Simulation summary

compound, space group, case, experiment, functional, remark, volume [Å³ per atom]
NbAl, Pnma, -, -, r2SCAN-L, -, 16.7
Ti3Ni, P4/mmm, -, -, EAM (force field), -, 16.0
TaNb5, Cmmm, -, -, r²SCAN, -, 18.0
C15 NbCo2, -, +1% uniaxial deformation along [111], unstrained NbCo2 (Fd-3m): volume 12.95 Å³/atom (diffraction), r2SCAN+SOC, -, 12.4
WV3C4, Pmm2, -, -, AM05, -, 9.4
Ba6ZrSe6S2, I4/mmm, -, -, vdW-DF3-opt1, -, 34.9
MoCl6, P-31m, -, -, HSE06+D3, -, 27.2
Ga5AlN2P4, P3m1, (11-20)-plane biaxial strain: +0.8%, -, GGA-PBEsol, -, 17.3
KInO2, P6_3/mmc, (11-20)-plane biaxial strain: +1%, -, r²SCAN, -, 14.7
MoW3, P4/mmm, -, -, r²SCAN, -, 15.8
Cu3Au-type Pt3Pb, -, -, volume 16.71 Å³/atom (diffraction), GGA-PBEsol, -, 16.8
In2AlSb3, P3m1, -, -, GGA-PBEsol, -, 32.7
Au2Al, C2/m, -, -, N12, -, 16.8
Ba2LaRuO6, R-3, (0001)-plane biaxial strain: -0.75%, unstrained Ba2LaRuO6 (P-1): volume 15.59 Å³/atom (diffraction), SevenNet-0 (machine-learned potential), not the ground state, 16.1
CoNi3Ga4Ge4, I-42m, -1.2% uniaxial deformation along [110], -, HSE, -, 14.3
Sr2MgAu, R3m, -, -, LDA, -, 34.3
PtGe4S2Se3, R3m, -, -, GGA-PBEsol, -, 19.3
AuAlSe2, I-42d, -, -, r²SCAN, -, 24.2
Ba2HfO4, I4/mmm, -, -, GGA-PBEsol, doubtful: two programs disagree under PBEsol, 16.3
CrB-type VB, Cmcm, -1.6% uniaxial strain along [010], unstrained VB (Cmcm): volume 9.43 Å³/atom (diffraction), HISS, -, 8.6
La2AsBr2, C2/m, -, -, BEEF-vdW, -, 34.5
LiSrCuF6, P312, +2.25% uniaxial deformation along [1-100], -, HSE, -, 13.4
LaMnBiO6, P312, -, -, HSE, not the ground state, 13.7
LiZn2ScSe4, I-42m, at 1.5 GPa, -, GGA-PBEsol, -, 23.1
MgHfPd2, P4/mmm, -, -, MACE-MPA-0 (machine-learned potential), -, 17.5
BaIn2Te4, I422, -, -, MACE-MPA-0 (machine-learned potential), -, 39.5
Ag2BiGaS4, I-4, -, -, r²SCAN, -, 24.7
Pt2AgAu, P2/m, -1% biaxial strain in the (001) plane, -, r²SCAN, -, 16.0
hafnium disulfide, Pca2_1, -, -, HISS+SOC, -, 19.6
MgMo2Pt3, P4/mmm, -, -, SevenNet-l3i5 (machine-learned potential), -, 15.9
BeZnS2, I-42d, -, -, PET-MAD-S 1.6 (machine-learned potential), -, 16.8
Cd3ZnS3Te, R3m, -, -, Stillinger-Weber (force field), -, 25.6